Crystal & Symmetry & System & Method & Remark & Result & expt. \\
\hline
cubic barium titanate & - & -0.8% biaxial strain in the (001) plane & GW (G0W0@PBE) & - & theoretical smallest direct gap 3.173 eV & unstrained BaTiO3 (Pm-3m): band gap 3.41 eV (thermal gap from high-temperature equilibrium conductivity (above 600 C), conductivity minimum vs PO2) \\
β-tin monosulfide & Cmcm, orthorhombic & -2.4% uniaxial strain along [001] & rev-vdW-DF2 & - & lattice constant a 4.133 Å; lattice constant b 11.55 Å; lattice constant c 4.003 Å; density 5.242 g/cm³; mean distance to the nearest neighbour 2.608 Å; shortest distance from S to its first shell of neighbours 2.608 Å & unstrained SnS (orthorhombic, Pnma): density 5.08 g/cm³ \\
α-Ga2O3 & R-3c & -1.5% uniaxial strain along [1-100] & DFT (LDA) & - & energy relative to the unstrained cell 1.995 meV/atom; uniaxial stress, positive in tension -4.485 GPa & - \\
Au5Ag6In3 & P3m1 & -2.25% biaxial strain in the (0001) plane & PET-OMat-S (machine-learned potential) & - & volume 18.9 Å³ per atom & - \\
monoclinic Ga$_{4}$P$_{2}$SbAs & Cm, monoclinic & +2.4% biaxial strain in the (001) plane & DFT-PBEsol & - & volume 23.4 Å³ per atom & - \\
Ta5MoC6 & C2/m & +5.4% shear strain between [010] and [001] & SevenNet-0 (machine-learned potential) & - & energy relative to the unstrained cell 11.53 meV/atom; shear stress 6.230 GPa & - \\
orthorhombic SmPr$_{2}$Ni$_{4}$Sn$_{4}$ & Immm, orthorhombic & - & DFT-PBE & - & volume 21.1 Å³ per atom & - \\
trigonal SnSi$_{5}$ & P3m1, trigonal & +1% biaxial strain in the (0001) plane & PET-MAD-S 1.6 (machine-learned potential) & - & lowest optical phonon at the zone centre (negative if imaginary) 69.53 cm⁻¹ & - \\
tetragonal PZT 50/50 (Pb$_{2}$ZrTiO$_{6}$) & P4mm, tetragonal & - & PBE+U & - & volume 14.2 Å³ per atom & - \\
trigonal NbMoS$_{2}$Se$_{2}$ & P3m1, trigonal & - & DFT (LDA) & - & density of states within about 0.2 eV of the Fermi level 0.473 states/eV per atom & - \\
tetragonal CuSn$_{3}$O$_{4}$ & P4mm, tetragonal & +0.8% biaxial strain in the (001) plane & DFT (LDA) & - & density of states within about 0.2 eV of the Fermi level 0.225 states/eV per atom & - \\
Nb3AlN4 & Pm-3m & - & DFT-PBE & - & density of states within about 0.2 eV of the Fermi level 0.537 states/eV per atom; shear modulus (Hill average) 73.46 GPa; Young's modulus (Hill average) 202.4 GPa; elastic constant C11 563.7 GPa; elastic constant C12 132.4 GPa; elastic constant C44 28.45 GPa & - \\
orthorhombic MgCdZnO$_{3}$ & Imm2, orthorhombic & +3% uniaxial strain along [100], other dimensions held & DFT-PBE & without LO-TO splitting & highest zone-center phonon 509 cm⁻¹ & - \\
NbZn2 & Fd-3m & - & DFT-PBEsol & - & theoretical band gap 0.00 eV & - \\
hexagonal WMo$_{3}$Se$_{8}$ & P$\bar{6}$m2, hexagonal & - & r2SCAN+D3(BJ) & - & theoretical band gap 0.98 eV & - \\
tetragonal InAlSb$_{2}$ & P$\bar{4}$m2, tetragonal & - & revPBE+D3(BJ) & - & volume 31.3 Å³ per atom & - \\
Al$_2$GaInMg$_2$O$_8$ & Pm & - & MACE-MPA-0 (machine-learned potential) & without LO-TO splitting & highest zone-center phonon 661 cm⁻¹ & - \\
WMo2N3 & Cmc21 & +0.75% biaxial strain in the (001) plane & DFT-r2SCAN & - & volume 10.1 Å³ per atom & - \\
trigonal CdHgSTe & P3m1, trigonal & +2% biaxial strain in the (0001) plane, other dimensions held & DFT-PBEsol & without LO-TO splitting & highest zone-center phonon 245 cm⁻¹ & - \\
monoclinic GaSc$_{3}$N$_{4}$ & C2/m, monoclinic & - & DFT-PBEsol & - & volume 10.8 Å³ per atom & - \\
TiCu & P-6m2 & at 1.5 GPa & MACE-MPA-0 (machine-learned potential) & - & volume 14.4 Å³ per atom & TiCu (P4/mmm) at ambient pressure: volume 14.08 Å³/atom (diffraction) \\
monoclinic GeSn$_{3}$Si$_{2}$N$_{8}$ & C2, monoclinic & +1.5% biaxial strain in the (001) plane & HSE06@PBE & - & theoretical band gap 2.28 eV & - \\
BiSbS3 & - & sheet & DFT-PBE & - & formation energy -0.27 eV per atom & - \\
orthorhombic Ga$_{2}$AlAs$_{3}$ & Imm2, orthorhombic & +2% biaxial strain in the (001) plane & SevenNet-l3i5 (machine-learned potential) & without LO-TO splitting & highest zone-center phonon 316 cm⁻¹ & - \\
Cs3Rb2Br2I3 & I4/mmm & +2.4% uniaxial strain along [001], other dimensions held & DFT-PBEsol & - & hole mass (harmonic mean over directions) 1.087 m_e; energy relative to the unstrained cell 1.982 meV/atom; uniaxial stress, positive in tension 0.529 GPa & - \\
tetragonal Zn$_{2}$SSe & P$\bar{4}$m2, tetragonal & - & DFT-PBEsol & - & volume 20.7 Å³ per atom & - \\
TiVO4 & C2/c & - & DFT (LDA) & doubtful: it includes the strain energy of another functional's geometry & formation energy -3.03 eV per atom & - \\
rhombohedral PbZnSeTe & R3m, rhombohedral & - & PET-MAD-S 1.6 (machine-learned potential) & - & elastic constant C11 50.86 GPa; elastic constant C12 24.85 GPa; elastic constant C13 22.15 GPa; elastic constant C33 45.66 GPa; elastic constant C44 -1.41 GPa & - \\
monoclinic sodium hydroxide & P2$_{1}$/m, monoclinic & +3% uniaxial strain along [010] & DFT-PBEsol & - & energy relative to the unstrained cell 2.259 meV/atom; uniaxial stress, positive in tension 2.328 GPa & - \\
GaAlN2 & P3m1 & - & r2SCAN+rVV10 & - & theoretical band gap 3.23 eV & - \\
SiGe5P8 & Pm & - & PET-MAD-S 1.6 (machine-learned potential) & - & formation energy 0.20 eV per atom & - \\
monoclinic HZO (HfZrO$_{4}$) & P2$_{1}$, monoclinic & - & DFT-PBE & doubtful: it includes the strain energy of another functional's geometry & formation energy -3.51 eV per atom & - \\